Simulation summary

We ran PBE on PdCo (P3m1) (+2.4% uniaxial deformation along [0001], cell otherwise fixed) and found that its net magnetic moment μ is 1.10 μ_B/atom. In the lab, unstrained PdCo (phase not stated) shows a saturation moment per atom of 1.16 μB.
We ran PBEsol on AlNi6Pd (P4/mmm) (+1.6% biaxial strain in (001), no Poisson relaxation) and found that its net magnetic moment μ is 0.30 μ_B/atom.
When HfMoV2O8 (P2) is calculated with r²SCAN, the net magnetic moment μ is 0.33 μ_B/atom.
When AlEuGe (P-6m2) is calculated with PBEsol, the net magnetic moment μ is 2.32 μ_B/atom.
When Ti3Ta2Co4Cu (P4mm) is calculated with r²SCAN, the net magnetic moment μ is 0.47 μ_B/atom.
When TiMoCo2 (Fm-3m) is calculated with WC, the net magnetic moment μ is 0.89 μ_B/atom.
We ran PBEsol on Co2RhPt (P2/m) and found that its net magnetic moment μ is 1.15 μ_B/atom.
When CrRuBa2O6 (I4/mmm) is calculated with r²SCAN, the net magnetic moment μ is 0.00 μ_B/atom.
We ran r²SCAN on Ru2Ir5Co5 (P3m1) and found that its net magnetic moment μ is 0.88 μ_B/atom.
We ran r²SCAN+rVV10 on L12 Ni3Fe (Pm-3m) and found that its net magnetic moment μ is 1.31 μ_B/atom. Measurements on Ni3Fe (Pm-3m) find a saturation moment per atom of 1.2 μB (Cu3Au type, ordered, approximate).
When Fe2NiSi (F-43m) (at 15 GPa) is calculated with LDA, the net magnetic moment μ is 0.95 μ_B/atom. Experiment gives Fe2NiSi (inverse Heusler, Hg2CuTi type, F-43m) at ambient pressure a saturation moment per atom of 1.025 μB (SQUID magnetometry).
When PdCo3 (P-6m2) (lattice parameters set to Co3Cu values) is calculated with r²SCAN, the net magnetic moment μ is 1.44 μ_B/atom.